DFT results

| formula | space group | case | theory | remark | result | lab value |
|---|---|---|---|---|---|---|
| MoSeTe | P$\bar{6}$m2 | point defect Br$_{Se}$, sublattice concentration 1/8 | r2SCAN meta-GGA | doubtful | M$_{tot}$ per cell 1 μB | - |
| PtPdGe$_2$ | Pmn2$_1$ | - | DFT (PBE) | - | density of states within about 0.2 eV of the Fermi energy 0.284 states/eV per atom | - |
| TaWN$_2$ | Imm2 | neutral point defect V$_{N}$, 32-atom supercell | DFT-LDA | - | density of states within about 0.4 eV of the Fermi energy 0.315 states/eV per atom | - |
| TiMo$_2$ | Fmmm | - | PET-OMat-S (machine-learned potential) | - | formation energy per atom -0.07 eV/atom | - |
| Li$_3$Sb | Pm$\bar{3}$m | - | revTPSS | - | density of states within about 0.4 eV of the Fermi energy 0.412 states/eV per atom | - |
| RhPd | R-3m | (10-11) surface, 7.0 Å film | DFT (PBEsol) | - | surface energy per unit area 2.19 J/m² | - |
| LuAu$_2$In | Fm$\bar{3}$m | point defect Al$_{In}$, doped with 25% aluminum | r2SCAN meta-GGA | - | lattice parameter along the a axis 6.826 Å; mean dopant-site bond length (CN = 8) 2.847 Å; volume change per atom -1.911 % | - |
| zinc-blende CdSe | F-43m | - | PBE0 | - | calculated E$_{gap}$ 1.92 eV | band gap = 1.7 eV (zincblende, 300 K) |
| (11$\bar{2}$0)-oriented C$_2$Si surface | P3m1 | 7.4 Å slab | DFT (PBE) | - | calculated E$_{gap}$ 0.00 eV | - |
| ordered NaReAs$_{0.5}$P$_{0.5}$ | P4mm | point defect Se$_{P}$, +3% biaxial strain in the (001) plane, 1/4 doping | DFT-LDA | - | density of states within about 0.4 eV of the Fermi energy 0.521 states/eV per atom | - |
| 2H-MoSSe | - | point defect P$_{S}$, +1.5% biaxial strain in the (0001) plane, 1/8 doping | r2SCAN meta-GGA | - | calculated widest band gap in the vicinity of the Fermi level 0.323 eV; calculated E$_{LUMO}$ − E$_{HOMO}$ 0.000 eV | MoSSe (P3m1): band gap = 1.96 eV (film, 1 layer, 13 K, scanning tunnelling spectroscopy) |
| MgCdSn2O6 | R3 | Tl substituting for Cd, 1 in 4 | DFT-LDA | doubtful: it includes the strain energy of another functional's geometry | ΔE$_{sub}$ 1.67 eV | - |